DFT results

Cs2Hg2I5Br in P1
functional: r2SCAN meta-GGA
ρ: 4.78 g/cm³
formation energy ΔEcp relative to the most competing phases: 22 meV atom⁻¹
E_coh: 1.98 eV per atom

α-PbO2-type SnO2 in Pbcn
functional: r2SCAN meta-GGA
ε∞ (r2SCAN): 4.18
experimental value: SnO2 (rutile, P42/mnm): electronic permittivity 4 (directional average)

CsNbI3 in P63/mmc
functional: DFT (PBE)
maximum local magnetic moment: 1.39 μ_B
Js: 0.11 T

Ti2V7O11 in P1
functional: r2SCAN+U
net magnetic moment μ: 0.15 μ_B/atom

NaLiCO3 in P1
functional: DD-r2SCANH
bandgap difference (lowest direct − fundamental, DD-r2SCANH): 0.00 eV

SiH4 in I-42m
functional: r2SCAN+D3
crystal lattice energy: 19.8 kJ mol⁻¹

CoCrMoO6 in P-421m
functional: r2SCAN meta-GGA
formation enthalpy: -1.93 eV per atom

Tl3(CO3)Cl in P63/mmc
functional: HSE06 hybrid DFT
calculated direct band gap: 2.66 eV

Cu4NiO5 in I4/m
functional: r2SCAN meta-GGA
ρ: 6.75 g/cm³
formation energy ΔEcp relative to the most competing phases: 123 meV atom⁻¹
E_coh: 4.16 eV per atom

MnFeO2(OH)2 in Fdd2
functional: r2SCAN meta-GGA
ρ: 4.44 g/cm³
formation energy ΔEcp relative to the most competing phases: 30 meV atom⁻¹
E_coh: 4.54 eV per atom

NiBrCl2 in P-1
functional: r2SCAN+rVV10
formation enthalpy: -0.79 eV per atom

Sr3CoO5 in P-3
functional: r2SCAN+U
calculated direct band gap: 1.09 eV

VRh2Al2 in P4mm
functional: r2SCAN meta-GGA
net magnetic moment μ: 0.00 μ_B/atom

Cs2NaLaBr6 in I4/m
functional: HSEsol
net magnetic moment μ: 0.00 μ_B/atom

EuAuIn in Pnma
functional: DFT (PBE)
net magnetic moment μ: 2.35 μ_B/atom

CuSe3Br in Pmna
functional: HSEsol
net magnetic moment μ: 0.00 μ_B/atom

α-CsCl in Pm-3m
functional: r2SCAN+rVV10
ρ: 4.10 g/cm³
formation energy ΔEcp relative to the most competing phases: -361 meV atom⁻¹
E_coh: 3.39 eV per atom
experimental value: density 3.97 g/cm³ (288 to 298 K), cohesive energy 151.3 kcal/mol, or 3.281 eV per atom

Sc7ZrTi in Ama2
functional: DFT (PBE)
net magnetic moment μ: 0.00 μ_B/atom

Ca2FeCrO6 in P21/c
functional: r2SCAN meta-GGA
net magnetic moment μ: 0.00 μ_B/atom

Sr4V3TcO12 in Im-3m
functional: r2SCAN+U
maximum local magnetic moment: 1.43 μ_B
Js: 0.00 T
ferromagnetic stabilization energy relative to the lowest competing magnetic order: -98 meV per magnetic atom

Cs2KAuO2 in P42/mnm
functional: r2SCAN+rVV10
formation enthalpy: -1.15 eV per atom

MnO(OH) in Pnma
functional: r2SCAN+U+rVV10
calculated direct band gap: 1.76 eV

KNiAlF6 in P312
functional: r2SCAN+rVV10
remark: the magnetic order is undecided
maximum local magnetic moment: 1.72 μ_B
Js: 0.18 T
ferromagnetic stabilization energy relative to the lowest competing magnetic order: 0.0 meV per magnetic atom

CaNi2GaO6 in C2
functional: r2SCAN+rVV10
atomic volume: 11.4 Å3/atom

NaLaO2 in Pmmn
functional: DFT (PBEsol)
formation enthalpy: -2.68 eV per atom

Sr2InTaO6 in C2/m
functional: r2SCAN meta-GGA
rigidity modulus: 71.9 GPa
E: 188 GPa

SrVF6 in Fm-3m
functional: r2SCAN+U
atomic volume: 19.3 Å3/atom

Zr6CI12 in R-3
functional: r2SCAN+rVV10
formation enthalpy: -1.11 eV per atom

Li2BaAs2 in P4/mmm
functional: HSEsol
calculated bandgap energy: 0.00 eV

BaFe2Se4 in I4/m, transition: Néel
functional: r2SCAN fit to orders
θCW (fit to energies of magnetic configurations): -1728 K
magnon band width W_mag (fit to spin configurations): 474 meV
spin-wave speed c from a spin model fitted to the energies of magnetic orderings: 194.5 km s⁻¹

SrB4O7 in Pmn21
functional: HSE06 hybrid DFT
calculated bandgap energy: 9.18 eV
experimental value: optical gap 10.33 eV (orthorhombic Pmn21, optical absorption edge)

V2W2GeC3 in P-6m2
functional: r2SCAN meta-GGA
remark: the magnetic order is undecided
net magnetic moment μ: 0.00 μ_B/atom